Simulation summary

TaYbSr2O6 in P21/c; DFT (r2SCAN); ρ 7.51 g/cm3; formation energy with respect to competing phases -55 meV/atom; cohesive energy 6.44 eV per atom
CrFe3Li4O8 in C2/m; r2SCAN+U; largest atomic magnetic moment 3.99 μB; μ_0M_s 0.00 T; energy gain of the FM state over the most stable alternative spin configuration -35 meV per magnetic atom
V2MgTe3 in Cmc21; r2SCAN linear response; paramagnetic Curie temperature θp from linear-response theory -136 K
Cu7O8 in Immm; DFT (r2SCAN); net spin moment 0.2 μ_B/atom
ThCsCl5 in Pnma; r2SCAN+rVV10; ρ 3.59 g/cm3; formation energy with respect to competing phases 39 meV/atom; cohesive energy 4.49 eV per atom
N2H8Br4 in I4/mmm; DD-RSH-CAM with spin-orbit coupling; theoretical band-gap energy 3.6 eV
P2O5 in P321; r2SCAN+rVV10; B0 42 GPa [measured: P2O5 (amorphous): bulk modulus 24.8 GPa (293 K)]
1:2 ordered perovskite Ta2CaBa3O9; DFT (r2SCAN); net spin moment 0.0 μ_B/atom
Ta2MnO6 in P-31m; DFT-PBE; atomic volume 12 Å^3/atom [measured: Ta2MnO6 (Pbcn): volume 11.71 Å³/atom (diffraction)]
MgP4 in P21/c, gap: HSE06, wavelength: 589, thickness: 500; an independent-particle absorption spectrum (r2SCAN, shifted to HSE06's gap); theoretical energy of the absorption threshold above the fundamental gap 0.64 eV; optical constant n at 589 nm 3.34; optical anisotropy Δn (589 nm) 0.385
FeGaCl3 in P-1; r2SCAN+U+rVV10; theoretical smallest valence-to-conduction band separation at the same k-point 2.62 eV
B1 AgCl; DFT (r2SCAN); formation enthalpy -0.6 eV per atom [measured: formation enthalpy -127 kJ/mol (298.15 K)]
Sc3Tm2S5 in R-3m; DFT-PBE; formation enthalpy -1.9 eV per atom
Mn5SrO6 in C2; r2SCAN+U; net spin moment 0.0 μ_B/atom
Pd5ZnSe in P4/mmm; DFT (r2SCAN); B0 152 GPa
Ti5Ge2C3 in R-3m; DFT-PBE; net spin moment 0.0 μ_B/atom
TiCrCl3F3 in C2/c; r2SCAN+U; formation enthalpy -2.5 eV per atom
NiTeO4 in P21212; r2SCAN+U; ρ 6.44 g/cm3
BiCrO4 in I41/a, substrate: LaAlO3(001); r2SCAN+U; film strain for the best simple epitaxial match to the (001) surface of cubic LaAlO3 5.2 %; film strain for the best lattice match to cubic LaAlO3(001) without symmetry breaking 5.2 %; ε_misfit (best simple symmetry-preserving match, cubic LaAlO3(001)) 5.2 %; MCIA with cubic LaAlO3(001) (2% mismatch tolerance) 129 Å²
GaLa3SbN3 in P63/m, nonmagnetic calculation; r2SCAN+rVV10; theoretical smallest valence-to-conduction band separation at the same k-point 1.32 eV
CaLiF3 in C2221; r2SCAN0; atomic volume 12 Å^3/atom
SrNd2Se4 in I-42d; DFT-PBE; ρ 6.18 g/cm3; formation energy with respect to competing phases 7 meV/atom
VHfAs in Pnma; DFT (r2SCAN); atomic volume 16 Å^3/atom
CuCoSe2O6 in P21/c; r2SCAN+U; formation enthalpy -1.0 eV per atom
NiCeC2 in Amm2; DFT (r2SCAN); absolute spin polarisation at the Fermi level 0.0 %
CaNa2As in P4/nmm; r2SCAN+rVV10; atomic volume 27 Å^3/atom
Os3V in Pm-3m; DFT-PBE; atomic volume 14 Å^3/atom
CrO in P42/mmc; DFT (r2SCAN); ρ 4.90 g/cm3; formation energy with respect to competing phases 81 meV/atom; cohesive energy 5.11 eV per atom
SrGaSn2 in P4/nmm; DFT (r2SCAN); net spin moment 0.0 μ_B/atom
UTlO3 in Pm-3m; hybrid DFT (HSE06); theoretical smallest valence-to-conduction band separation at the same k-point 3.64 eV
Fe2NaRbO4 in C2; DFT-PBE; theoretical band-gap energy 1.5 eV
PbHgF4 in I4/mcm; hybrid DFT (HSE06); theoretical band-gap energy 3.4 eV